Zr2Zn3Ga in Fmmm by DFT (r2SCAN) → volume 17.0 Å³/atom
Bi24Ga7AlO48 in Cm by r2SCANh → volume 15.5 Å³/atom
Mg2GaPN4 in I-4 by hybrid DFT (HSE06) → volume 10.9 Å³/atom
CaB6 in Pm-3m by DFT (r2SCAN) → volume 10.1 Å³/atom; vs observed: volume = 10.21 Å³/atom (diffraction)
LaIrIn4 in Cmcm by DFT (r2SCAN) → volume 23.9 Å³/atom
Ba2Ag4Cd5 in Fmmm by DFT (r2SCAN) → volume 26.0 Å³/atom
Fe3ZnB2 in C2/m by DFT (r2SCAN) → volume 9.6 Å³/atom
Sc3SbSe2 in Immm by DFT (r2SCAN) → volume 22.1 Å³/atom
BaSr2(PO4)2 in R-3m by hybrid DFT (HSE06) → volume 13.4 Å³/atom
Ba2Ge2Se5 in Pnma by r2SCANh → volume 30.4 Å³/atom
Mg15SnB144N16 in R3m by DFT (r2SCAN) → volume 7.9 Å³/atom
rhodplumsite (Rh3Pb2S2) by DFT (r2SCAN) → volume 19.0 Å³/atom
Sn2Te3 in R-3m by r2SCAN+rVV10 → volume 31.7 Å³/atom
Rb2PtAs2 in Cmcm by DFT (r2SCAN) → volume 31.0 Å³/atom
Sc3SbO in Pm-3m by r2SCAN+rVV10 → volume 17.2 Å³/atom
La6FeSn2 in P-62m by DFT (r2SCAN) → volume 31.8 Å³/atom
Pd13Al2 in P-1 by DFT (r2SCAN) → volume 14.7 Å³/atom
W in Im-3m by DFT (r2SCAN) → volume 15.9 Å³/atom; vs observed: volume = 15.85 Å³/atom (298 K, diffraction)
AgIr2O6 in P-31m by DFT (r2SCAN) → volume 12.1 Å³/atom
Sc2SiSe in Cmcm by DFT (r2SCAN) → volume 19.2 Å³/atom
Hf20Ag3ZnSn12 in P-31m by DFT (r2SCAN) → volume 20.9 Å³/atom
TaNb3Te8 in P-6m2 by r2SCAN+rVV10 → volume 27.5 Å³/atom
In3AsSe3 in R3m by r2SCANh → volume 29.0 Å³/atom
BaSrInNbO6 in F-43m by hybrid DFT (HSE06) → volume 13.9 Å³/atom
Hf3TiC4 in Pm-3m by DFT (r2SCAN) → volume 12.0 Å³/atom
Y2Au in Pnma by DFT (r2SCAN) → volume 26.4 Å³/atom; vs observed: volume = 26.05 Å³/atom (293 K, diffraction)
double perovskite Ba2CaWO6 in Fm-3m by PBE0 → volume 14.8 Å³/atom; vs observed: Ba2CaWO6 (I4/m): volume = 14.81 Å³/atom (diffraction)
TiAl4C4 in P-3m1 by DFT (r2SCAN) → volume 11.1 Å³/atom
W2B3 in Imm2 by DFT (r2SCAN) → volume 9.7 Å³/atom
Ta3Se2 in I4/mmm by vdW-DF-cx → volume 19.0 Å³/atom
LuFeC2 in Amm2 by DFT (r2SCAN) → volume 11.6 Å³/atom
In2SiS3 in P-1 by r2SCAN+rVV10 → volume 25.1 Å³/atom